{"formula": "trigonal zinc mercury sulfide (ZnHgS2)", "sg": "No. 156", "xc": "HSE06 hybrid DFT", "calculated density [g/cm³]": 5.990, "avg. NN distance rNN [Å]": 2.421, "a-axis lattice constant [Å]": 3.996, "cell parameter along the c axis [Å]": 13.23, "average nearest-neighbor distance at the 4-coordinate S site [Å]": 2.462}
{"formula": "Hf4Si2AsPTe4", "sg": "I-42m", "xc": "vdW-DF2", "cell volume per atom [Å³/atom]": 25.7}
{"formula": "MnGa4", "sg": "Im-3m", "xc": "HISS", "calculated band gap [eV]": 0.00, "experiment": "band gap 0 eV (a metal, no gap)"}
{"formula": "tetragonal Sr2FeO2F2", "sg": "No. 139", "case": "-1.2% strain applied along the [110] axis", "xc": "DFT (PBEsol)", "remark": "without LO-TO splitting", "ω_max(Γ) [cm⁻¹]": 504}
{"formula": "tetragonal barium scandium tantalum oxide (Ba2ScTaO6)", "sg": "No. 139", "case": "lattice parameters set to Ba2YTaO6 values", "xc": "DFT (PBEsol)", "lowest zone-centre optic mode frequency (negative when imaginary) [cm⁻¹]": 65.95}
{"formula": "Cu2GeS2Se", "sg": "Imm2", "case": "+0.5% biaxial strain in the (001) plane", "xc": "HISS", "elastic strain energy [meV per atom]": 0.297, "average in-plane stress (σxx + σyy)/2 (tensile > 0) [GPa]": 0.490}
{"formula": "tetragonal intermetallic Sr2Pd", "sg": "No. 140", "xc": "DFT (PBEsol)", "lowest zone-centre optic mode frequency (negative when imaginary) [cm⁻¹]": -32.58}
{"formula": "YTl2InCl6", "sg": "R3", "xc": "DFT (PBEsol)", "static relative permittivity": 12.3}
{"formula": "Na2CaGeCl6", "sg": "R3", "case": "at 2 GPa", "xc": "DFT-LDA", "calculated direct gap Eg,dir [eV]": 3.924}
{"formula": "tetragonal Ba2Co2OSe2F2", "sg": "No. 139", "xc": "DFT (PBEsol)", "lowest zone-centre optic mode frequency (negative when imaginary) [cm⁻¹]": 36.82}
{"formula": "MgPd5Te", "sg": "P4/mmm", "xc": "MS-B86bl", "formation enthalpy [eV/atom]": -0.50}
{"formula": "rhombohedral Rb3ScAl2Sb3H3", "sg": "No. 146", "xc": "DFT (PBEsol)", "bulk modulus B [GPa]": 24}
{"formula": "orthorhombic In4S4TeSe", "sg": "No. 44", "xc": "LAK", "calculated band gap [eV]": 2.15}
{"formula": "monoclinic NaTlSe2S", "sg": "No. 8", "xc": "DFT (PBEsol)", "formation enthalpy [eV/atom]": -0.39}
{"formula": "triclinic GaPOTeSe2", "sg": "No. 1", "xc": "HSE06 hybrid DFT", "isotropic aggregate VS [km s⁻¹]": 1.908, "Debye temperature from elastic wave velocities [K]": 210.4}
{"formula": "monoclinic In3Ga3SSe5", "sg": "No. 8", "xc": "MS0", "calculated band gap [eV]": 1.12}
{"formula": "tetragonal intermetallic InAl2", "sg": "No. 139", "xc": "DFT (PBEsol)", "(ρλ)_c [10⁻¹⁶ Ω m²]": 6.551}
{"formula": "tetragonal gallium aluminum nitride (GaAlN2)", "sg": "No. 123", "case": "-1.5% strain applied along the [100] axis", "xc": "DFT (PBEsol)", "lowest zone-centre optic mode frequency (negative when imaginary) [cm⁻¹]": 228.5, "mean clamped-ion dielectric constant": 6.431, "orientation-averaged phonon thermal conductivity at 300 K [W/m·K]": 27.09, "κph(300 K) perpendicular to the c axis [W/m·K]": 29.08, "lattice contribution to the c-axis thermal conductivity at 300 K [W/m·K]": 23.09, "directionally averaged lattice thermal conductivity at 300 K without isotope scattering [W/m·K]": 27.26, "experiment": "Al0.5Ga0.5N (alloy, P63mc): electronic permittivity 4.4 (film, in the basal plane, infrared ellipsometry)"}
{"formula": "tetragonal HZO", "sg": "No. 119", "case": "P = 2.5 GPa", "xc": "r2SCAN meta-GGA", "remark": "without LO-TO splitting", "ω_max(Γ) [cm⁻¹]": 658}
{"formula": "famatinite-type Cu3AsSe4", "case": "-0.8% strain applied along the [001] axis", "xc": "HSE06 hybrid DFT", "elastic strain energy [meV per atom]": 0.192, "σ (uniaxial, tension positive) [GPa]": -0.357}
{"formula": "half-Heusler HfIrSb", "xc": "r2SCAN meta-GGA", "a-axis lattice constant [Å]": 6.300, "calculated density [g/cm³]": 13.08, "avg. NN distance rNN [Å]": 2.728, "avg. distance from Sb to its 4 NNs [Å]": 2.728}
{"formula": "monoclinic AlPS2Se2", "sg": "No. 5", "xc": "WC", "conduction-band effective mass [mₑ]": 0.59}
{"formula": "Au3Cu", "sg": "Pm-3m", "case": "+2% biaxial strain in the (110) plane", "xc": "mBEEF", "remark": "doubtful: the k-mesh, or the interpolation on it, may be too coarse", "density of states N(E) averaged over approximately EF ± 0.2 eV [states/eV per atom]": 0.311, "average Fermi velocity [10⁵ m/s]": 8.510}
{"formula": "tetragonal intermetallic Ca2Pd", "sg": "No. 140", "xc": "DFT (PBEsol)", "bulk resistivity at room temperature [μΩ·cm]": 13.5}